Calculated properties

L12 Co3V, +2.4% (001) biaxial strain / LDA / density of states within about 0.2 eV of the Fermi energy: 0.933 states/eV per atom / average Fermi velocity: 2.677 10⁵ m/s / E_strain: 16.19 meV atom⁻¹ / average in-plane stress (tensile positive): 10.23 GPa
ZrBiLaPbO6 [R3] / r²SCAN / hole effective mass m_h* harmonically averaged over directions: 2.707 m₀ / median optical transition energy: 6.817 eV
PbBaSeTe [R3m] / r²SCAN / hole effective mass m_h* harmonically averaged over directions: 0.537 m₀
Zr3HfO8 [R-3m] / r²SCAN / a-axis length: 3.593 angstrom / c: 35.21 angstrom / mass per unit volume: 7.342 g/cm³ / mean nearest-neighbour (NN) spacing: 2.196 angstrom
Na2SrS2 [I4/mmm] / WC (remark: doubtful) / hole effective mass m_h* harmonically averaged over directions: 0.628 m₀
RuTa3 [P4/mmm], -1.5% (001) biaxial strain / MACE-MPA-0 (machine-learned potential) / volume per atom: 16.8 Å^3/atom
BiCdRbBr6 [P312] / PBEsol / bulk modulus B: 11 GPa
Nb2N [P42/mnm] / HSE06 (remark: doubtful: it includes the strain energy of another functional's geometry) / ΔE_f: -0.93 eV/atom; vs experiment: Nb2N (hexagonal, P63/mmc): formation enthalpy = -248.7 kJ/mol
Ga3CdZn2Sr3Ba3 [Imm2] / AM05 (remark: doubtful: it includes the strain energy of another functional's geometry) / ΔE_f: -0.27 eV/atom
ZnLuCsF6 [P312] / PBEsol / wavenumber of the lowest-lying optical phonon at the Brillouin zone centre (negative if imaginary): 55.14 cm⁻¹
C18H16N2O4 [P-1], 4.5 GPa / HISS / calculated electronic band gap: 3.44 eV
Au5Li [P2/m] / PBEsol (remark: doubtful) / a-axis length: 3.938 angstrom
CoFeTaTi [F-43m], -3% (001) biaxial strain, out-of-plane dimension fixed / LDA (VWN) / density of states within about 0.2 eV of the Fermi energy: 1.304 states/eV per atom / average Fermi velocity: 2.839 10⁵ m/s / largest local spin magnetic moment μ_spin: 0.000 μ_B
Sc2PSb [P63/mmc], fixed Sc2PBi cell / SCAN / density of states within about 0.2 eV of the Fermi energy: 0.363 states/eV per atom
C40 CrSi2 [P6222], -2% uniaxial strain along [11-20] / PBEsol / volume per atom: 11.4 Å^3/atom; vs experiment: unstrained CrSi2 (P6422): volume = 12.02 Å³/atom (diffraction)
GaIn2Sc2N5 [R3m], 20 GPa / PBEsol / (V − V_0)/V_0: -7.983 %
InAl2GaSb3As [Pm] / SG4 / volume per atom: 28.5 Å^3/atom
CaBeO2 [I-42d] / PBEsol / mass per unit volume: 3.346 g/cm³ / mean nearest-neighbour (NN) spacing: 1.827 angstrom / a-axis length: 5.020 angstrom / c: 6.387 angstrom / Ca-site bond length averaged over the 4 nearest neighbours: 2.298 angstrom
CdLi2STe [P3m1], +1.5% (0001) biaxial strain / r²SCAN / volume per atom: 22.9 Å^3/atom
Co3CrV4 [P4/mmm], +2% (001) biaxial strain / mBEEF / magnetic moment: 0.66 μ_B/atom
ZnGeP2 [R3m] / HSE06 (remark: doubtful: it includes the strain energy of another functional's geometry) / ΔE_f: -0.16 eV/atom; vs experiment: ZnGeP2 (I-42d): formation enthalpy = -96.7 kJ/mol
HgCdTl4S4 [P2/m] / WC / hole effective mass m_h* harmonically averaged over directions: 1.016 m₀
RuMnCl6 [C2/m], fixed MnRuBr6 cell / LDA / density of states within about 0.2 eV of the Fermi energy: 0.622 states/eV per atom / DOS spin polarization near E_F: -26.14 % / largest local spin magnetic moment μ_spin: 4.495 μ_B
Nb2CSe2 [R-3m], initial space group R-3m / optB88-vdW / volume per atom: 17.8 Å^3/atom
FeP [I4/mmm] / r²SCAN / S-wave velocity of the polycrystalline material: 3.062 km/s / θ_D from the mean sound velocity: 426.0 K
Ni3FeCr2 [P4/mmm] / PBEsol / bulk modulus B: 244 GPa
V3B4 [Immm], +4.5% shear strain between [001] and [010] / r²SCAN / density of states within about 0.2 eV of the Fermi energy: 0.388 states/eV per atom / E_strain: 12.71 meV atom⁻¹ / tangential stress: 10.68 GPa
Sr4SeTe3 [Cmmm], +2.4% [100] uniaxial strain, lateral dimensions fixed / PBEsol (remark: doubtful) / m_e*: 0.35 m₀
ZnIrCrTi [F-43m], under uniaxial strain of -3% in the [001] direction / rSCAN / magnetic moment: 0.75 μ_B/atom
PuSi2 [P6/mmm] / PBEsol (remark: not the ground state) / density of states within about 0.2 eV of the Fermi energy: 2.379 states/eV per atom / average Fermi velocity: 1.266 10⁵ m/s / DOS spin polarization near E_F: 71.71 % / largest local spin magnetic moment μ_spin: 4.786 μ_B
SnIn2Pd3Cu3Sb [Pm] / BEEF-vdW / density of states within about 0.2 eV of the Fermi energy: 0.294 states/eV per atom
W4ReMo3Sn4 [Amm2], +1.5% biaxial strain in the (100) plane, other dimensions held / PBEsol / density of states within about 0.4 eV of the Fermi energy: 0.444 states/eV per atom / E_strain: 9.623 meV atom⁻¹ / average in-plane stress (tensile positive): 5.160 GPa